| crystal | symmetry | system | expt. | theory | remark | cell volume per atom [Å3/atom] |
|---|---|---|---|---|---|---|
| Mg$_2$CdZn$_2$Se$_5$ | #119 | - | - | PET-OMat-S (machine-learned potential) | - | 26.1 |
| strontium zirconate | #62 | [100] axis strained uniaxially by +2.4% | unstrained SrZrO3 (Pnma): volume = 13.79 Å³/atom (diffraction) | HSE06 | - | 13.9 |
| CaIr$_5$ | #191 | - | - | PBEsol | - | 17.1 |
| Na$_2$IrBr$_5$ | #123 | - | - | MACE-MPA-0 (machine-learned potential) | - | 32.4 |
| Zn$_2$HgTe$_3$ | #1 | [001] axis strained uniaxially by +1.2% | - | HSE06 | - | 28.0 |
| Ba$_3$Mn$_2$FeO$_9$ | #156 | +1.5% (0001) biaxial strain | - | PBEsol | - | 12.1 |
| PtNb$_2$S$_6$ | #12 | under 2 GPa | - | r²SCAN+rVV10 | - | 18.6 |
| TaPtSSe3 | P3m1 | - | - | LDA | - | 20.3 |
| B$_7$N$_4$P$_3$ | #119 | [100] axis strained uniaxially by +3% | - | r2SCAN | - | 8.3 |
| Ba$_4$Pd$_4$Li$_3$CdZn$_4$ | #160 | - | - | r2SCAN | - | 25.0 |
| Pd$_6$AuCu | #123 | - | - | HSE06 | - | 14.9 |
| Zr$_3$NbAl$_2$C$_2$ | #156 | +2% (0001) biaxial strain | - | WC | - | 16.8 |
| SnGe$_3$Se$_3$Te | #6 | - | - | r²SCAN+rVV10 | - | 25.9 |
| ordered WSi$_{1.5}$Ge$_{0.5}$ | #38 | [100] axis strained uniaxially by -1.2% | - | r2SCAN | - | 13.7 |
| ScZrBi | #129 | - | - | PBEsol+U | - | 23.7 |
| NiTi | #157 | under 4 GPa | NiTi (P21/m) at ambient pressure: volume = 13.70 Å³/atom (diffraction) | PBEsol | - | 12.7 |
| orthorhombic barium titanate | - | - | volume = 12.85 Å³/atom (diffraction) | HSE06 | - | 12.9 |
| Co$_2$Ni$_2$CuAl$_5$ | #10 | - | - | EAM (force field) | - | 13.3 |
| YNbSe4 | C2/c | +1.5% biaxial strain in the (100) plane | - | PBEsol | - | 24.3 |
| InScGe2O7 | C2 | - | - | PBEsol | - | 12.7 |
| strontium iron niobate | #12 | [010] axis strained uniaxially by -1.2% | - | r2SCAN | not the ground state | 12.4 |
| Al$_3$Cu$_4$ | #139 | - | - | LDA | - | 12.4 |
| TiVGe2Si2 | F222 | - | - | optB88-vdW | - | 14.8 |
| KAgHgS$_2$ | #12 | -1.5% (010) biaxial strain | - | HSE06 | - | 27.4 |